{"compound": "Re4Mo2V3N8 (021)", "space_group": "Pmn2_1", "method": "DFT-r2SCAN", "surface formation energy [J/m^2]": 2.70}
{"compound": "HgBaK2Te2", "space_group": "P-3m1", "method": "r²SCAN+rVV10", "ρ [g cm⁻³]": 5.17, "decomposition energy ΔE_d (compound minus competing phases) [meV per atom]": 51, "cohesive energy [eV/atom]": 2.89}
{"compound": "SnSrTe2", "space_group": "R-3m", "method": "DFT-r2SCAN", "atomic volume [Å³/atom]": 35.5}
{"compound": "In2Sr3O5Cl2", "space_group": "Cmc2_1", "method": "r²SCAN+rVV10", "ρ [g cm⁻³]": 5.18, "decomposition energy ΔE_d (compound minus competing phases) [meV per atom]": 36, "cohesive energy [eV/atom]": 4.90}
{"compound": "A15 OsMo3 (110)", "space_group": "Pm-3n", "method": "DFT-r2SCAN", "surface formation energy [J/m^2]": 3.19}
{"compound": "Pt3Mg", "space_group": "Pm-3m", "method": "DFT-r2SCAN", "net magnetization [μB per atom]": 0.00}
{"compound": "CuTbBaSeS2 (130)", "space_group": "Cmcm", "method": "DFT-r2SCAN", "surface formation energy [J/m^2]": 0.48}
{"compound": "Mo3Gd2O12", "space_group": "Ia-3d", "method": "DFT-r2SCAN", "atomic volume [Å³/atom]": 19.6, "experimental value": "Mo3Gd2O12 (C2/c): volume 13.74 Å³/atom (300 K, diffraction)"}